{"compound": "Pb2ZrTiO6", "space_group": "Amm2", "method": "PBE", "atomic volume [Å^3/atom]": 14}
{"compound": "Al4AsN3", "space_group": "P-43m, #215", "method": "MACE-MPA-0+D3(BJ) (machine-learned potential)", "estimated Vickers hardness (empirical correlation) [GPa]": 7.508, "polycrystalline longitudinal elastic wave velocity vl [km/s]": 7.845, "aggregate shear-wave velocity VS [km/s]": 3.664, "θD^el [K]": 527.8}
{"compound": "magnesium chromite (MgCr2O4)", "space_group": "Cmc2_1, #36", "method": "PBE", "maximum site-projected spin moment [μB]": 2.290, "expt.": "MgCr2O4 (I41/amd): ordered moment 2.08 μB (for Cr, neutron diffraction)"}
{"compound": "HfNbN2", "space_group": "Imma, #74", "method": "PBEsol", "cell parameter a [angstrom]": 6.275, "b-axis lattice constant [angstrom]": 8.867, "cell parameter along the c axis [angstrom]": 6.273, "calculated density [g/cm3]": 11.40, "average nearest-neighbor distance [angstrom]": 2.208, "smallest first-neighbour distance of niobium [angstrom]": 2.217}